PBEsol predicts that TiNbSi2 (Immm) (remark: without LO-TO splitting) has a highest phonon wavenumber at q = 0 (without LO–TO splitting) of 390 cm^-1. PET-OMAD-S (machine-learned potential) gives W4N3 (I4/mmm) (remark: without LO-TO splitting) a highest phonon wavenumber at q = 0 (without LO–TO splitting) of 639 cm^-1. EAM (force field) predicts that Fe4PtNi2 (R-3m, rhombohedral) (remark: without LO-TO splitting) has a highest phonon wavenumber at q = 0 (without LO–TO splitting) of 286 cm^-1. PET-MAD-S 1.6 (machine-learned potential) predicts that TiWO5 (Pmn21, orthorhombic) (remark: without LO-TO splitting) has a highest phonon wavenumber at q = 0 (without LO–TO splitting) of 993 cm^-1. PET-OMAD-S (machine-learned potential) predicts that ordered InAs0.5Sb0.5 (P-4m2, tetragonal) (remark: without LO-TO splitting) has a highest phonon wavenumber at q = 0 (without LO–TO splitting) of 198 cm^-1. MACE-MPA-0 (machine-learned potential) gives SrBi2O6 (P-31m, trigonal) (+1.5% uniaxial strain along [0001]) (remark: without LO-TO splitting) a highest phonon wavenumber at q = 0 (without LO–TO splitting) of 577 cm^-1. MACE-MPA-0 (machine-learned potential) predicts that Ga2CuIn (P4/mmm, tetragonal) (remark: doubtful: it relaxed to a cell whose proportions differ from the given one's by over 8%; without LO-TO splitting) has a highest phonon wavenumber at q = 0 (without LO–TO splitting) of 148 cm^-1. PET-OMat-S (machine-learned potential) predicts that Zr10Al7 (P-31m) (remark: without LO-TO splitting) has a highest phonon wavenumber at q = 0 (without LO–TO splitting) of 296 cm^-1. PBE predicts that RuCuAl2 (P4/mmm, tetragonal) (-3% biaxial strain in the (100) plane) (remark: without LO-TO splitting) has a highest phonon wavenumber at q = 0 (without LO–TO splitting) of 429 cm^-1. MACE-MPA-0 (machine-learned potential) gives HfNbC2 (P-6m2) (remark: without LO-TO splitting) a highest phonon wavenumber at q = 0 (without LO–TO splitting) of 469 cm^-1. PET-OMat-S (machine-learned potential) predicts that PdFePt3Ni3 (P-4m2, tetragonal) (remark: without LO-TO splitting) has a highest phonon wavenumber at q = 0 (without LO–TO splitting) of 247 cm^-1. GFN1-xTB (tight binding) gives ordered Ge0.1Si0.9 (I-4, tetragonal) (remark: without LO-TO splitting) a highest phonon wavenumber at q = 0 (without LO–TO splitting) of 441 cm^-1. MACE-MPA-0 (machine-learned potential) predicts that SnGe6Si3 (Cm) (remark: without LO-TO splitting) has a highest phonon wavenumber at q = 0 (without LO–TO splitting) of 385 cm^-1. MACE-MPA-0 (machine-learned potential) predicts that CoPtGeSi (Pmn21, orthorhombic) (remark: without LO-TO splitting) has a highest phonon wavenumber at q = 0 (without LO–TO splitting) of 413 cm^-1. optB88-vdW predicts that CdI2-type magnesium iodide (P-3m1, trigonal) (+1.6% biaxial strain in the (0001) plane) (remark: without LO-TO splitting) has a highest phonon wavenumber at q = 0 (without LO–TO splitting) of 258 cm^-1. MS2 gives galena (PbS) (Fm-3m) (remark: without LO-TO splitting) a highest phonon wavenumber at q = 0 (without LO–TO splitting) of 61 cm^-1. In the lab, it shows a highest zone-centre phonon of 65 cm⁻¹ (at 300 K).